DFT results

* Mg2Al6B2C5 [R-3c]: r2SCAN heat of formation -0.04 eV atom⁻¹
* Sn2GeSi [I-42d]: HSE06 heat of formation 0.09 eV atom⁻¹
* N3NaZr2 [Immm]: PBEsol heat of formation -1.44 eV atom⁻¹
* Ca7Cu8MgO16 [P-4m2]: HSE06 heat of formation -1.80 eV atom⁻¹
* IrK3O4 [I4/mmm]: r2SCAN heat of formation -1.39 eV atom⁻¹
* AuIn8Rb3 [I-4m2]: r²SCAN+rVV10 heat of formation -0.25 eV atom⁻¹
* IrRu3Si4 [R3]: r2SCAN heat of formation -0.63 eV atom⁻¹
* Cd2SeTe3Zn2 [C2]: r²SCAN+rVV10 heat of formation -0.58 eV atom⁻¹
* Dy6Ni16Si7 [Fm-3m]: r2SCAN heat of formation -0.69 eV atom⁻¹
* germanium monosulfide [R3m]: optB86b-vdW heat of formation -0.30 eV atom⁻¹ [experimental value: GeS (Pnma): formation enthalpy = -69 kJ/mol (298 K)]
* Al2Hf8N5Pb2 [P-3m1]: r2SCAN heat of formation -1.20 eV atom⁻¹
* Bi4Te5 [C2/m]: r²SCAN+rVV10 heat of formation -0.18 eV atom⁻¹ [experimental value: Bi4Te5 (P-3m1): formation enthalpy = -149.2 kJ/mol (powder, 298 K, EMF of concentration cells)]